According to DFT-PBEsol, monoclinic MgCd2TeS2 [Cc, No. 9] (remark: doubtful: it relaxed to a cell whose proportions differ from the given one's by over 8%) has an atomic volume of 26.8 Å³/atom.
At the MACE-MPA-0 (machine-learned potential) level, rhombohedral In2AlGaO6 [R3, No. 146] shows an atomic volume of 11.2 Å³/atom.
According to PBEsol+D3(BJ), monoclinic PbMg2IBr5 [Pm, No. 6] has an atomic volume of 27.9 Å³/atom.
At the PET-OMAD-S (machine-learned potential) level, rhombohedral dibarium nitride (Ba2N) [R-3m, No. 166] shows an atomic volume of 34.4 Å³/atom. Experimentally, it has a volume of 35.03 Å³/atom (293 K, diffraction).
According to DFT-PBEsol, B2 NiAl [Pm-3m] has an atomic volume of 11.7 Å³/atom. When NiAl (Pm-3m) is measured, the volume is 11.96 Å³/atom (diffraction).
According to DFT-PBEsol, rutile vanadium(IV) oxide has an atomic volume of 9.6 Å³/atom. Experimentally, VO2 (P42/mnm) has a volume of 9.77 Å³/atom (diffraction).
According to MACE-MPA-0+D3(BJ) (machine-learned potential), orthorhombic ordered Sn0.5Si0.5O2 [Cmmm, No. 65] has an atomic volume of 10.1 Å³/atom.
According to EAM (force field), orthorhombic CoPt2Ni [Pmmm, No. 47] has an atomic volume of 12.8 Å³/atom.
According to DFT-PBEsol, trigonal YSc2N3 [P-3m1, No. 164] has an atomic volume of 12.2 Å³/atom.
According to r2SCAN+D3(BJ)-ATM, θ-Al2O3 [C2/m] has an atomic volume of 9.3 Å³/atom. Experimentally, it has a volume of 9.37 Å³/atom (diffraction).
According to DFT (r2SCAN), orthorhombic PdNiInSb [Pmn2_1, No. 31] has an atomic volume of 18.2 Å³/atom.
At the DFT-PBE level, kagome iron monogermanide shows an atomic volume of 14.4 Å³/atom. In experiments on FeGe (P213), the volume is 12.89 Å³/atom (diffraction).